With AM05, we obtain for Ni [Fm-3m] a cell volume per atom of 10 A^3/atom. When Ni (Fm-3m) is measured, the volume is 10.94 Å³/atom (diffraction). Calculations on orthorhombic La-Ni compound La3Ni [Pnma] with HSE06+D3 yield a cell volume per atom of 28 A^3/atom.